Calculated properties

trigonal CdHgTe$_2$ in P3m1 was studied in Stillinger-Weber (force field), where its volume equals 33.8 Å³ per atom.
Within GGA-PBEsol, CeLaSb2Te2 in P4mm is found to have a largest spin moment on one atom of 0.468 μB.
A two-dimensional structure of rhombohedral ZnGa$_2$S$_4$ in R$\bar{3}$m (1 layer) was studied in PBE+D3(BJ), where its mean distance to the nearest neighbour equals 2.284 Å, its height between the outermost atoms equals 9.021 Å and its lattice constant a equals 3.670 Å.
Within PBE0, MgZnSc4S8 in F-43m (remark: doubtful: it includes the strain energy of another functional's geometry) is found to have an energy of mixing from MgSc2S4 and ZnSc2S4 in the Fd-3m structure of 1.296 meV/atom.
A silver-on-copper substitution (Ag$_\text{Cu}$) in tetragonal CuO in P4$_2$/mmc (25% Ag) was studied in WC (remark: doubtful: the average over energy may be far from the value at the Fermi level itself, and can even change the other way), where its density of states within about 0.4 eV of the Fermi level equals 0.543 states/eV per atom.
Ni2PAs in P-6m2 was studied in GGA-PBEsol, where its elastic Debye temperature equals 400.9 K.
rhombohedral Bi$_2$FeRuO$_6$ in R3 was studied in SevenNet-0 (machine-learned potential), where its elastic Debye temperature equals 253.9 K.
An arsenic-on-silicon substitution (As$_\text{Si}$) (next to 3 Hf, 4 Pt and 3 Si) in orthorhombic HfPtSi$_2$ in Pmn2$_1$ (1 in 16) was studied in GGA-PBEsol, where its density of states within about 0.4 eV of the Fermi level equals 0.355 states/eV per atom.
P substituting for Si (next to 2 C) in Si3C in P-4m2 (16.7% P) was studied in GGA-PBEsol, where its density of states within about 0.4 eV of the Fermi level equals 0.184 states/eV per atom.
Cu2Sb-type MnAlGe in P4/nmm was studied in GGA-PBEsol, where its volume equals 14.4 Å³ per atom. Experimentally, MnAlGe (P4/nmm) has a volume of 15.15 Å³/atom (diffraction).
A phosphorus-on-oxygen substitution (P$_\text{O}$) (next to 1 Ga and 3 Sc) in trigonal ScInGa$_2$O$_6$ in P$\bar{3}$m1 (1 in 18) was studied in GGA-PBE, where its calculated widest gap near the Fermi level equals 0.420 eV and its calculated gap between filled and empty levels equals 0.000 eV.
Within GGA-PBEsol, tetragonal Ta$_4$N$_4$Se$_3$S in I4mm is found to have a volume of 13.4 Å³ per atom.
InGaNSb in R3m was studied in PET-OMat-S (machine-learned potential), where its formation energy equals 0.11 eV per atom.
Within rSCAN, a two-dimensional structure of black As (3 layers) is found to have a work function of 4.31 eV. As measured, As (R-3m) has a work function of 3.75 eV (flagged relatively uncertain, photoemission).
Within GGA-PBE, cubic Cs$_2$NaFeF$_6$ in Fm$\bar{3}$m is found to have a largest spin moment on one atom of 4.300 μB.
Within GGA-PBEsol, Sc3AlIn2N6 in Pmm2 (remark: doubtful: the cell and its end members may not have kept one structure) is found to have an energy of mixing from ScInN2 and ScAlN2 in the Pmm2 structure of 44.09 meV/atom.
The (100) surface of RuCoNiCu in I-4m2 (7.1 Å film) was studied in GGA-PBEsol, where its surface energy equals 2.66 J/m².
Mo substituting for V in KVH3 in Pm-3m (1 in 8) was studied in r²SCAN, where its lattice constant a equals 3.888 Å, its mean distance from the doped site to its 6 nearest neighbours equals 1.927 Å and its change in volume per atom equals 0.184 %.
the (010) monoclinic Ge$_2$STe surface in Cm (4.0 Å film) was studied in HSE06@PBE, where its electron affinity equals 3.71 eV.
Within GGA-PBEsol, a boron-on-silicon substitution (B$_\text{Si}$) in zinc-blende SiGe in F$\bar{4}$3m (1 in 16) is found to have a lattice constant a of 5.489 Å, a mean distance from the doped site to its 4 nearest neighbours of 2.117 Å and a change in volume per atom of -2.713 %.
Within GGA-PBEsol, monoclinic WRuIr$_2$O$_8$ in P2/m (remark: doubtful: it includes the strain energy of another functional's geometry) is found to have an energy of mixing from WRu3O8 and WIr3O8 in the P2/m structure of -6.418 meV/atom.
A sheet of NbMoS2Se2 in Pm (2 layers) was studied in PBE+D3(BJ), where its cleavage energy equals 0.62 J/m².
Within GGA-PBE, Ca2Sn in Pnma is found to have a lattice constant a of 7.765 Å, a lattice constant b of 5.137 Å, a lattice constant c of 9.580 Å, a density of 3.456 g/cm³, a mean distance to the nearest neighbour of 3.218 Å and a shortest distance between two atoms of 3.155 Å. When Ca2Sn (Pnma) is measured, a = 7.975, b = 5.044 Å (experimental column, on the paper's own axes) and the density is 3.47 g/cm³ (single crystal, 273 K).
A neutral N interstitial in RhCo in P-6m2 (36-atom cell) was studied in GGA-PBE (remark: doubtful), where its net spin moment of the cell equals 43.1 μB.